Simulation summary

| crystal | symmetry | system | method | result | experimental value |
|---|---|---|---|---|---|
| CaTeO3 | P21 | - | HSE06 hybrid DFT | calculated direct band gap 4.13 eV | - |
| Mg3AsN | I4/mcm | - | HSE06 hybrid DFT | calculated band gap 2.2 eV | - |
| CuGaMg$_2$Se$_4$ | I$\bar{4}$, no. 82 | temperature: 300, grain: 20 | Boltzmann equation in r2SCAN | mean κ$_{lat}$ at T = 300 K obtained by solving the phonon Boltzmann equation with r2SCAN force constants 6.48 W/mK; κ$_{lat}$ along the lowest-conductivity axis (T = 300 K, BTE, r²SCAN) 6.44 W/mK; ratio of maximum to minimum directional lattice thermal conductivity at 300 K from the Boltzmann transport equation with the r2SCAN functional 1.01; average frequency-normalised phonon linewidth at 300 K (Boltzmann transport, r2SCAN) 1.40 %; wave-like tunneling fraction of the lattice thermal conductivity at 300 K from the Boltzmann transport equation with r2SCAN 2.00 %; r²SCAN κ$_l$,avg at T = 300 K and grain size d = 20 nm 1.6 W/mK | - |
| AsP$_3$Sn$_2$Zn$_2$ | C2, no. 5 | - | Boltzmann equation in r2SCAN | wave-like tunneling fraction of the lattice thermal conductivity at 300 K from the Boltzmann transport equation with r2SCAN 0.27 %; ratio of maximum to minimum directional lattice thermal conductivity at 300 K from the Boltzmann transport equation with the r2SCAN functional 1.11; κ$_{lat}$ along the lowest-conductivity axis (T = 300 K, BTE, r²SCAN) 24.42 W/mK; mean relative phonon linewidth at 300 K (r2SCAN) 0.6 %; mean κ$_{lat}$ at T = 300 K obtained by solving the phonon Boltzmann equation with r2SCAN force constants 25.64 W/mK | ZnSnP1.5As0.5 (alloy, I-42d): thermal conductivity 2.2 W/(m K) (300 K, flash thermal diffusivity) |